Calculated properties

Task: estimate the DFT-LDA result for ordered Mg₀.₅Cd₀.₅Se [R3m, No. 160].
Answer: volume 27 Å³/atom

Experiment gives Sr2NI (R-3m) a volume of 26.83 Å³/atom (diffraction).
Q: What does PET-OMAD-S (machine-learned potential) give for strontium nitride iodide [R3̄m, No. 166]?
A: The volume is 26 Å³/atom.

Q: What does PET-MAD-S 1.6 (machine-learned potential) give for B2AlN3 [I-4m2]?
A: The volume is 7 Å³/atom.

Q: What does GGA-PBEsol give for lithium zinc antimonide [P4/nmm, No. 129]?
A: The volume is 20 Å³/atom.

Experimentally, MgAg (Pm-3m) has a volume of 18.00 Å³/atom (diffraction).
Task: estimate the GGA-PBEsol result for B2 MgAg [Pm-3m].
Answer: volume 18 Å³/atom

Measurements on unstrained BaTe (Fm-3m) find a volume of 42.62 Å³/atom (diffraction).
Task: estimate the GGA-PBEsol result for rock-salt barium monotelluride [Fm3̄m, No. 225] (+1.5% uniaxial strain along [001]).
Answer: volume 42 Å³/atom

When NbRu2Al (Fm-3m) is measured, the volume is 14.43 Å³/atom (diffraction).
Task: estimate the DFT-LDA result for NbRu2Al [P4/mmm].
Answer: volume 14 Å³/atom

Q: What does PET-OMAD-S (machine-learned potential) give for AgNaCl₂ [P4/mmm, No. 123]?
A: The volume is 21 Å³/atom.

In experiments on unstrained InP (F-43m), the volume is 25.41 Å³/atom (diffraction).
Task: estimate the GGA-PBE result for zinc-blende indium monophosphide [F4̄3m, No. 216] (+0.75% biaxial strain in the (111) plane).
Answer: volume 27 Å³/atom

In experiments on Pd3La (Pm-3m), the volume is 18.89 Å³/atom (diffraction).
Q: What does r2SCAN meta-GGA give for L12 Pd₃La [Pm3̄m, No. 221]?
A: The volume is 19 Å³/atom.

Task: estimate the SevenNet-0 (machine-learned potential) result for Ti4V2CN [P-3m1].
Answer: volume 13 Å³/atom

Task: estimate the GGA-PBEsol result for Li₂NaSb [Fm3̄m, No. 225].
Answer: volume 19 Å³/atom